Calculated properties

Q: What does r2SCAN meta-GGA give for the silver gallium antimonide Ag6GaSb [Pmm2, No. 25] (-2.25% [100] uniaxial strain, lateral dimensions fixed)?
A: The D(E) averaged from about 0.2 eV below to about 0.2 eV above EF is 0.274 states/eV per atom, the strain energy per atom is 3.966 meV atom⁻¹ and the σ_uniaxial (tensile > 0) is -3.153 GPa.

Task: estimate the WC result for δ′-NbN.
Answer: D(E) averaged from about 0.2 eV below to about 0.2 eV above EF 0.206 states/eV per atom and average vF 4.543 10⁵ m/s

Q: What does DFT (PBEsol) give for SnLi4SiP4 [Amm2, No. 38] (under 12 GPa)?
A: The D(E) averaged from about 0.2 eV below to about 0.2 eV above EF is 0.177 states/eV per atom.

Q: What does PET-OMAD-S+D3(BJ) (machine-learned potential) give for Li2GaAlO4 [C2/m] (-3% biaxial strain in the (010) plane)?
A: The atomic volume is 8 Å3/atom.

Task: estimate the PBE+D3(BJ) result for ZrSnGe2O8 [Pmm2, No. 25].
Answer: ΔHf -1.9 eV atom⁻¹

As measured, Er2Ni12As7 (P-6) has a = 9.351, c = 3.798 Å (diffraction).
Q: What does DFT (PBE) give for Er2Ni12As7 [P-6]?
A: The lattice constant a is 9.335 angstrom and the c lattice constant is 3.820 angstrom.

Task: estimate the MS2 result for a sheet of AlN.
Answer: electron affinity χ 2.2 eV

Q: What does DFT-LDA give for the indium gallium nitride InGaN2 [P-4m2, No. 115] (+1.5% axial strain in the [001] direction)?
A: The atomic volume is 13 Å3/atom.

Task: estimate the rev-vdW-DF2 result for Ge2SSe [P2_1/m, No. 11] (+1.5% axial strain in the [010] direction).
Answer: hole conductivity effective mass (directional harmonic mean) 0.455 m_0, strain energy per atom 0.776 meV atom⁻¹ and σ_uniaxial (tensile > 0) 0.785 GPa

Q: What does DFT (PBEsol) give for Fe4B3 [C2/c]?
A: The atomic volume is 8 Å3/atom.

Task: estimate the PBE+U result for the rubidium vanadium tungsten oxide Rb2VW5O18 [Cmmm, No. 65].
Answer: ΔHf -2.3 eV atom⁻¹

Q: What does DFT (PBE) give for Ni2CN [P4/mmm, No. 123]?
A: The lowest q = 0 optical phonon frequency ν_opt (minus sign if imaginary) is -378.6 cm-1.

Task: estimate the DFT (PBEsol) result for the gallium aluminum nitride GaAlN2 [Pmn2_1, No. 31] ((100) in-plane biaxial strain of -3%).
Answer: first-shell N bond distance (max.) 1.928 angstrom and εzz (z normal to the (100) plane) 2.256 %

Task: estimate the DFT-LDA result for PdNi3Ge2Si2 [Pm] (-1.5% biaxial strain in the (001) plane).
Answer: D(E) averaged from about 0.2 eV below to about 0.2 eV above EF 0.295 states/eV per atom

Q: What does DFT-LDA give for B2NP [P-6m2, No. 187]?
A: The atomic volume is 12 Å3/atom.

Task: estimate the HSE06@PBE result for Mo2W2S7Se [P3m1, No. 156].
Answer: computed Eg^dir 1.633 eV

Q: What does DFT (PBEsol) give for Ti4PdPt3Sn4 [P-43m] (on the lattice of Ti4PdPt3Ge4) (remark: doubtful)?
A: The average ε∞ is 18.90 and the long-wavelength index of refraction (isotropic average) is 4.348.

Task: estimate the WC result for MoPt [P-6m2] (-2% biaxial strain in the (0001) plane) (remark: doubtful).
Answer: strain energy per atom 23.16 meV atom⁻¹

Q: What does r2SCAN meta-GGA give for a nanosheet of TiHfS2Se2 (biaxially strained in plane by -1.6%)?
A: The electron affinity χ is 5.5 eV.

Task: estimate the r²SCAN+rVV10 result for the niobium tungsten selenide NbWSe4 [P-6m2, No. 187].
Answer: atomic volume 21 Å3/atom

Q: What does r2SCAN meta-GGA give for SnPbF2Br2 [P4mm, No. 99] (in the unit cell of PbSnF2Cl2)?
A: The hole conductivity effective mass (directional harmonic mean) is 1.209 m_0.

Q: What does DFT (PBEsol) give for the lanthanum titanium ruthenium oxide La2TiRuO6 [P4/mmm, No. 123] (under 2 GPa)?
A: The D(E) averaged from about 0.2 eV below to about 0.2 eV above EF is 0.289 states/eV per atom.

Q: What does DFT (PBEsol) give for the cadmium mercury oxide CdHgO2 [P4/mmm, No. 123] ((001) in-plane biaxial strain of +2.4%)?
A: The D(E) averaged from about 0.2 eV below to about 0.2 eV above EF is 0.152 states/eV per atom, the average vF is 4.017 10⁵ m/s, the strain energy per atom is 5.650 meV atom⁻¹ and the average of the two in-plane principal stresses (tension taken as positive) is 2.921 GPa.

Q: What does Stillinger-Weber (force field) give for Cd7Se2Te5 [R3m, No. 160]?
A: The modulus of rigidity (Hill average) is 22.29 GPa, the Young's modulus (Voigt–Reuss–Hill average) is 57.49 GPa, the stiffness matrix element C11 is 77.45 GPa, the stiffness matrix element C12 is 30.96 GPa, the stiffness matrix element C13 is 28.03 GPa and the stiffness matrix element C33 is 80.66 GPa.